At the r2SCAN level, SrPdAgAs2 (P4/nmm, no. 129) shows an ε2 at 3 eV excluding the intraband (Drude) term of 7.4 and an ε2 at 5 eV excluding the intraband (Drude) term of 6.9. According to r2SCAN, La2Ir4GaP3 (P-4m2, no. 115) has an abs(CQ) for Ga of 25.8 MHz and a highest-frequency Ga NQR line of 12.9 MHz. According to r²SCAN+U shifted to the HSE06 gap, orthorhombic perovskite LaCrO3 has a photon energy at which the direct absorption coefficient reaches 1 μm⁻¹ of 4.62 eV, a computed offset of the absorption onset above the band gap of 0.22 eV, a photon energy at which the direct absorption coefficient reaches 10 μm⁻¹ of 5.22 eV, an α_dir(589 nm) of 0.00 per μm and a photovoltaic efficiency limit of a 0.5 μm film from direct optical transitions of 0.0 %. According to r²SCAN+rVV10, C5H6N4O4 (P2_1/c, no. 14) has a cell volume per atom of 10 Å^3/atom. Experimentally, C5H6N4O4 (P21/c) has a volume of 10.26 Å³/atom (200 K, diffraction). According to r²SCAN+U, CaMnO2Cl (C2/m) has a mean Ca Bader volume of 12.8 Å^3, a mean Mn Bader volume of 8.7 Å^3, a mean O Bader volume of 14.2 Å^3 and a mean Cl Bader volume of 31.0 Å^3. According to HSE06, TlIn4I5 (R-3m, no. 166) has a computed energy band gap of 1.7 eV. According to r2SCAN, Fe2Ga3 (P-3m1) has a mean Fe Bader volume of 12.5 Å^3 and a mean Ga Bader volume of 16.2 Å^3. According to r2SCAN, Na2SbF5 (P2_12_12_1, no. 19) has an energy separation between the two highest valence bands of 0.00 eV. According to r2SCAN, Ti4AgIn (Cmmm, no. 65) has a L* of 81, a CIELAB a* of -2, a CIELAB b* of 4 and a CIE 1976 a,b chroma of 5. At the GW (G0W0 from r²SCAN) level, PdAs2O6 (P-31m) shows a computed minimum vertical gap between the valence and conduction bands of 3.18 eV, a spectral weight of the quasiparticle peak at the VBM of 0.72 and a Z factor at the conduction band edge of 0.70. At the r²SCAN+U shifted to the HSE06 gap level, fenaksite (KNaFeSi4O10) shows a refractive index at 589 nm in a direction 53° from the b axis of 1.58, a principal refractive index at 589 nm (28° from a) of 1.58 and a n(589 nm) at 32° from c of 1.59. At the r²SCAN+U level, BiU3O4 (P4/mmm, no. 123) shows a uranium 5f occupation number per atom of 2.9, a centroid of the occupied U 5f PDOS (EF = 0) of -1.33 eV, an oxygen 2p occupation number per atom of 4.7 and a centroid of the occupied O 2p PDOS (EF = 0) of -5.50 eV. At the r²SCAN+rVV10 level, C6HF3N4 (P212121) shows a carbon 2p occupation number per atom of 2.2, a band center ε_2p − E_VBM of occupied C states of -5.55 eV, a hydrogen 1s occupation number per atom of 0.5, a band center ε_1s − E_VBM of occupied H states of -8.73 eV, a nitrogen 2p occupation number per atom of 3.5 and a band center ε_2p − E_VBM of occupied N states of -3.65 eV. According to r2SCAN, Pd6BiTe (P4/mmm, no. 123) has a palladium 4d density of states at the Fermi energy per eV per palladium atom of 0.71, a bismuth 6s density of states at the Fermi energy per eV per bismuth atom of 0.073, a bismuth 6p density of states at the Fermi energy per eV per bismuth atom of 0.67, a tellurium 5s density of states at the Fermi energy per eV per tellurium atom of 0.059 and a tellurium 5p density of states at the Fermi energy per eV per tellurium atom of 1.22. At the r2SCAN level, Au3InBiSb (P2_1/m, no. 11) shows a DOS at EF with SOC of 0.36 per eV per atom. According to r²SCAN+U, Li4MgCo3O8 (C2/m) has a first-neighbor distance r(Co–O) of 1.88 Å, a first-neighbor distance r(Mg–O) of 2.00 Å and a first-neighbor distance r(Li–O) of 2.03 Å.